HSE03 gives the cadmium zinc selenide CdZn5Se6 [P3m1] a calculated electronic band gap of 1.99 eV. Measurements on CdZn5Se6 (alloy, F-43m) find a band gap of 2.43 eV (295 K, free-exciton photoluminescence).
optB86b-vdW predicts that the zinc copper aluminum oxide ZnCuAl4O8 [F-43m] has a calculated electronic band gap of 0.00 eV.
GGA-PBE predicts that Zr2CO(10-10) [R-3m] (slab thickness = 3.8 Å) has a calculated electronic band gap of 0.00 eV.
LDA predicts that Cs2SiCl5F [I4mm] has a calculated electronic band gap of 3.57 eV.
GGA-PBEsol gives the strontium molybdenum ruthenium oxide Sr2MoRuO6 [I4/m] a calculated electronic band gap of 0.29 eV.
HSE06+D3(BJ) predicts that the (001) surface of rutile MgF2 [P42/mnm] (13.7 Å film) has a calculated electronic band gap of 8.07 eV. Experiment gives bulk MgF2 (P42/mnm) an optical gap of 11.8 eV (single crystal, approximate one-photon absorption edge).
PBE+D3 predicts that Sb2Se3 [Pnma] (remark: doubtful: the k-points may have missed a band edge, or a crossing of bands) has a calculated electronic band gap of 0.81 eV. In experiments on it, the band gap is 1.2 eV (300 K).
PBE+D3(BJ) predicts that the (11-20) surface plane of cesium potassium bromide CsKBr2 [R-3m] (slab thickness = 5.0 Å) has a calculated electronic band gap of 4.14 eV.
HSE06@PBE gives the sodium niobium chloride NaNbCl6 [P21/c] a calculated electronic band gap of 3.87 eV.
r²SCAN gives WGeSi(100) [C2/m] (slab thickness = 16.0 Å) a calculated electronic band gap of 0.00 eV.
GGA-PBE gives wurtzite InAs(10-10) (slab thickness = 3.7 Å) a calculated electronic band gap of 1.42 eV. In the lab, InAs (wurtzite, P63mc) shows a band gap of 0.44 eV (nanostructure, 300 K, polarized photocurrent spectroscopy).
optB88-vdW predicts that the (010) surface plane of tungsten titanium oxide WTiO4 [Cmmm] (slab thickness = 10.3 Å) has a calculated electronic band gap of 0.00 eV.
TPSS predicts that monoclinic HfO2 [P21/c] has a calculated electronic band gap of 4.13 eV. Experimentally, it has a band gap of 6.0 eV (monoclinic, approximate).
SCAN predicts that GaAlO3 [Cm] has a calculated electronic band gap of 3.79 eV. Experimentally, GaAlO3 (alloy, R-3c) has a band gap of 6.45 eV (film, XPS energy-loss onset).
HSEsol gives Al2PAs(100) [Pmn21] (slab thickness = 9.9 Å) a calculated electronic band gap of 1.47 eV.
GGA-PBEsol predicts that the (11-20) surface plane of magnesium tin nitride MgSnN2 [R3m] (slab thickness = 3.4 Å) has a calculated electronic band gap of 1.19 eV. When bulk MgSnN2 (alloy, Fm-3m) is measured, the band gap is 2.3 eV.
GGA-PBEsol predicts that the (11-20) surface of Ge3SSeTe [P3m1] (6.0 Å film) (remark: doubtful: the cells may differ in a second way, such as a distortion that only some of them made, so their differences needn't come from the stated change) has a calculated electronic band gap of 0.47 eV.
vdW-DF-C09 gives zincblende AlSb(110) (slab thickness = 10.9 Å) a calculated electronic band gap of 0.60 eV. In the lab, bulk AlSb (F-43m) shows a band gap of 1.62 eV (300 K).
GW (G₀W₀@PBE) gives the scandium indium nitride ScInN2 [P4/mmm] a calculated electronic band gap of 0.78 eV.
PBE0@PBE gives the (001) surface plane of lithium beryllium arsenide LiBeAs [P4/nmm] (slab thickness = 18.2 Å) a calculated electronic band gap of 2.36 eV.
GGA-PBEsol predicts that PbSi3C4 [P-43m] has a calculated electronic band gap of 2.02 eV.
r²SCAN gives HfZrS2Te2 [Pm] a calculated electronic band gap of 0.00 eV.
r²SCAN predicts that the ruthenium cobalt platinum silicide Ru2CoPtSi8 [P2/m] has a calculated electronic band gap of 0.00 eV.
r2SCANh gives Ti2Pt2GeSi(11-20) [R3m] (slab thickness = 4.2 Å) (remark: doubtful: the step to a band edge, which was taken from another method's bands, may not hold here) a calculated electronic band gap of 0.54 eV.